First-principles data

* Cu3PdN (Pm-3m), +3% biaxial strain in the (110) plane: DFT (PBE) mean atomic volume 12.1 Å³ per atom
* NiAs-type PtSn (P63/mmc): PET-OMAD-S (machine-learned potential) mean atomic volume 20.0 Å³ per atom [observed: volume = 19.81 Å³/atom (diffraction)]
* I2 Mo1 N2 Ta1 (P-6m2, no. 187): PBE+D3(BJ) mean atomic volume 17.0 Å³ per atom
* C1 Li2 O3 (C2/m, no. 12): DFT (r2SCAN) mean atomic volume 8.9 Å³ per atom [observed: C1 Li2 O3 (C2/c): volume = 9.74 Å³/atom (diffraction)]
* Cu1 Fe1 Y1 (Imma, no. 74), (001) plane strained biaxially by +1%: CHGNet 0.3.0 (machine-learned potential) mean atomic volume 16.6 Å³ per atom
* Hf1 O9 Pb3 Ti2 (Cmmm, no. 65), external pressure of 2 GPa: DFT-LDA mean atomic volume 12.3 Å³ per atom
* Ca1 Hg5 (P6/mmm, no. 191): PET-OMAD-S (machine-learned potential) mean atomic volume 25.3 Å³ per atom
* Nb3 Ni4 Si4 W1 (Pm, no. 6): MACE-MPA-0 (machine-learned potential) mean atomic volume 13.3 Å³ per atom
* O2 Ti1 (R32, no. 155): DFT (PBEsol) mean atomic volume 22.5 Å³ per atom [observed: O2 Ti1 (P42/mnm): volume = 10.41 Å³/atom (diffraction)]
* Al1 Cr2 Nb1 Se6 (R3, no. 146): DFT (PBEsol) mean atomic volume 19.6 Å³ per atom
* Ba4 Hf1 O12 Ti2 Zr1 (I4/mmm, no. 139): PET-OMat-S (machine-learned potential) mean atomic volume 14.1 Å³ per atom
* Co1 Pd1 Si2 (P2_1, no. 4), (001) plane strained biaxially by +1%: MACE-MPA-0 (machine-learned potential) mean atomic volume 12.4 Å³ per atom
* Co1 Fe1 Ni2 (Cmmm, no. 65): EAM (force field) mean atomic volume 11.1 Å³ per atom
* Sr3HfZr2O9 (Cmmm): DFT (PBEsol) mean atomic volume 14.0 Å³ per atom
* Co4 Ga1 Ge3 (Pmc2_1, no. 26): DFT (PBE) mean atomic volume 13.3 Å³ per atom
* rock-salt MgO, (111) plane strained biaxially by +2.4%: DFT-LDA mean atomic volume 9.3 Å³ per atom [observed: unstrained MgO (Fm-3m): volume = 9.33 Å³/atom (298 K, diffraction)]
* Hg2 S1 Te1 (P3m1, no. 156), external pressure of 1.5 GPa: Stillinger-Weber (force field) mean atomic volume 28.2 Å³ per atom
* GeZrO4 (Cmmm): DFT (PBEsol) mean atomic volume 11.3 Å³ per atom [observed: GeZrO4 (I41/a): volume = 10.41 Å³/atom (diffraction)]
* antifluorite Mg2Si: PET-OMat-S (machine-learned potential) mean atomic volume 21.5 Å³ per atom [observed: volume = 21.34 Å³/atom (diffraction)]
* Bi2 Ni2 Pr1 (P4/nmm, no. 129): DFT (PBE) mean atomic volume 22.2 Å³ per atom
* AlB2-type NbB2 (P6/mmm): DFT (PBEsol) mean atomic volume 9.1 Å³ per atom
* Si1 Zr1 (Cmmm, no. 65): DFT (PBEsol) mean atomic volume 17.6 Å³ per atom [observed: Si1 Zr1 (Cmcm): volume = 17.49 Å³/atom (diffraction)]
* Nb1 Ta1 W2 (P2/m, no. 10): DFT (PBEsol) mean atomic volume 16.5 Å³ per atom
* Re3Mn3Pt2 (P-6m2): PET-OMat-S (machine-learned potential) mean atomic volume 13.6 Å³ per atom
* wurtzite InN (P63mc), -3% biaxial strain in the (10-10) plane: DFT (PBE) mean atomic volume 15.5 Å³ per atom [observed: unstrained InN (P63mc): volume = 15.39 Å³/atom (diffraction)]
* Al1 S1 Se1 Tl1 (R3m, no. 160): DFT (r2SCAN) mean atomic volume 22.4 Å³ per atom
* gamma-P3N5 (Imm2): rev-vdW-DF2 mean atomic volume 9.4 Å³ per atom [observed: volume = 9.25 Å³/atom (diffraction)]
* Mn1 Te1 (Cmcm, no. 63): DFT (PBEsol) mean atomic volume 21.3 Å³ per atom [observed: Mn1 Te1 (P63/mmc): volume = 26.62 Å³/atom (diffraction)]
* N5 Ta3 (Imm2, no. 44), (001) plane strained biaxially by +3%: PET-OMAD-S+D3(BJ) (machine-learned potential) mean atomic volume 11.6 Å³ per atom [observed: unstrained N5 Ta3 (Cmcm): volume = 12.82 Å³/atom (diffraction)]
* Al5 Ni3 (P4/mmm, no. 123), (001) plane strained biaxially by -2%: DFT (PBEsol) mean atomic volume 12.6 Å³ per atom
* Co1 Cu4 Ru1 (P4/mmm, no. 123): DFT (PBEsol) mean atomic volume 13.7 Å³ per atom
* Al1 Cu2 O4 Sc1 (P-3m1, no. 164): DFT (PBE) mean atomic volume 11.7 Å³ per atom